Computed values

| crystal | symmetry | system | functional | remark | result | expt. |
|---|---|---|---|---|---|---|
| Mg2Nb2Sc | #139 | - | DFT-LDA | - | mean atomic volume 19.0 Å³ per atom | - |
| LiBrF6 | #166 | - | TASK | - | theoretical VBM–CBM gap 4.09 eV | - |
| SrGeN2O8 | #12 | - | SOGGA11 | - | mean atomic volume 12.1 Å³ per atom | - |
| Co2PtPd | P4/mmm | -1% uniaxial strain along [001] | DFT (PBEsol) | doubtful | MAE (positive for easy axis) 0.291 meV/atom; K_u 3.661 MJ/m³ | - |
| ordered Hf0.5Ti0.5Fe2 | #164 | - | DFT (PBEsol) | - | density of electronic states g(E) within roughly 0.4 eV on either side of the Fermi level 1.105 states/eV per atom; spin polarisation near the Fermi level -8.94 %; Hill-averaged shear modulus G_H 82.33 GPa; aggregate Young's modulus Y (VRH) 209.4 GPa; C11 248.0 GPa; C12 82.86 GPa | - |
| C20H10N2 | #2 | at 3 GPa | r²SCAN+D3(BJ) | - | mean atomic volume 8.7 Å³ per atom | C20H10N2 (P-1) at ambient pressure: volume 10.24 Å³/atom (100 K, diffraction) |
| NiZrGeAs | #129 | at 8 GPa | r2SCAN meta-GGA | - | density of electronic states g(E) within roughly 0.2 eV on either side of the Fermi level 0.552 states/eV per atom; spin polarisation near the Fermi level -59.34 %; highest spin magnetic moment among all atomic sites 0.302 μ_B | - |
| H2Cd2O3 | #164 | - | DFT-LDA | - | C33 122.6 GPa; C44 2.35 GPa; ν_H 0.409 | - |